| Crystal | Symmetry | Case | Method | Volume [Å³ per atom] | measured |
|---|---|---|---|---|---|
| trigonal dysprosium cobalt arsenide DyCo₂As₂ | P3₂21, no. 154 | - | PBE | 17.3 | - |
| 2H-WSe2 | P63/mmc | +1.2% biaxial strain in the (0001) plane | vdW-DF-C09 | 20.7 | unstrained WSe2 (P63/mmc): volume 20.26 Å³/atom (diffraction) |
| InGaP2 | P3m1 | - | MACE-MPA-0 (machine-learned potential) | 23.9 | - |
| MgAgCd2 | Fm-3m | - | SCAN | 19.0 | - |
| monoclinic titanium cobalt platinum silicide Ti₂CoPtSi₂ | P2₁/m, no. 11 | uniaxially strained by +3.6% along [100] | SevenNet-0 (machine-learned potential) | 14.1 | - |
| MoSiC2 | P63mc | - | PBEsol | 11.5 | - |
| trigonal zirconium tin telluride ZrSnTe₄ | P-3m1, no. 164 | (0001) in-plane biaxial strain of -0.5% | rVV10 | 32.5 | - |
| hexagonal VN (vanadium mononitride) | P6₃/mmc, no. 194 | - | r2SCAN | 8.6 | VN (Fm-3m): volume 8.82 Å³/atom (293 K, diffraction) |
| orthorhombic Al₃As₂Sb | C222, no. 21 | - | PET-OMat-S+D3(BJ) (machine-learned potential) | 24.8 | - |
| hexagonal ordered Mg₀.₅Cd₀.₅Se | P6₃mc, no. 186 | - | PBE | 28.4 | - |
| orthorhombic tantalum silicide TaSi | Cmmm, no. 65 | - | LDA | 15.2 | - |
| Ta2O5 | Pmmn | -0.75% biaxial strain in the (100) plane | PBE | 14.0 | unstrained Ta2O5 (Pmmm): volume 12.73 Å³/atom (diffraction) |
| HfNb2MoSi4 | Pmmm | at 10 GPa | PET-MAD-S 1.6 (machine-learned potential) | 14.9 | - |
| trigonal GeSn₂Te₃ | P-3m1, no. 164 | - | PBE | 30.9 | - |
| LiBS2 | P3m1 | +2% uniaxial strain along [0001] | rev-vdW-DF2 | 15.3 | - |
| monoclinic ZrO2 | P21/c | - | PBE+rVV10L | 11.9 | volume 11.70 Å³/atom (diffraction) |
| orthorhombic hafnium titanium molybdenum silicide Hf₂TiMoSi₄ | Pmmm, no. 47 | at 4 GPa | r2SCAN | 15.4 | - |
| trigonal ordered AlSe₀.₇₅S₀.₂₅ | P3m1, no. 156 | (0001) in-plane biaxial strain of +1.6% | PBEsol+D3(BJ) | 23.5 | - |
| Cs2PbSnI6 | P4/mmm | - | PBE | 51.4 | - |
| rhombohedral Co₃GeIrSi₃ | R3, no. 146 | - | SevenNet-0 (machine-learned potential) | 12.0 | - |
| monoclinic AlB₃N₄ | Pm, no. 6 | uniaxially strained by -1% along [100] | rev-vdW-DF2 | 7.6 | - |
| monoclinic ordered Ga₁.₅Al₀.₅O₃ | Cm, no. 8 | (001) in-plane biaxial strain of +3% | GFN1-xTB (tight binding) | 11.6 | - |
| β-silicon nitride | - | (0001) in-plane biaxial strain of +1.2% | LDA | 10.5 | unstrained Si3N4 (P63/m): volume 10.39 Å³/atom (200 K, diffraction) |
| hexagonal La₂MoN₂O₂ | P-6m2, no. 187 | - | PBEsol | 14.8 | - |
| trigonal Al₂B₄N₅P | P3m1, no. 156 | at 6 GPa | rev-vdW-DF2 | 10.1 | - |
| orthorhombic Fe₂PtNi intermetallic | Cmmm, no. 65 | (010) in-plane biaxial strain of -3% | EAM (force field) | 11.6 | - |
| monoclinic ordered Mg₀.₅Zn₀.₅O | Cm, no. 8 | uniaxially strained by -1.2% along [010] | SevenNet-0 (machine-learned potential) | 12.3 | - |
| orthorhombic TiO₂ (titania) | Pnma, no. 62 | - | PBE | 17.0 | TiO2 (P42/mnm): volume 10.38 Å³/atom (diffraction) |
| orthorhombic lanthanum tantalate | - | - | PET-MAD-S 1.6+D3(BJ) (machine-learned potential) | 13.5 | volume 13.72 Å³/atom (diffraction) |
| rhombohedral CNTi₂ | R-3m, no. 166 | - | PBE | 9.9 | - |
| monoclinic NbS₇SeW₃ | Pm, no. 6 | uniaxially strained by +1.5% along [010] | GFN1-xTB (tight binding) | 17.2 | - |
| tetragonal F₇GeTl₃ | P4/mbm, no. 127 | (001) in-plane biaxial strain of +1.6% | r2SCAN | 17.3 | - |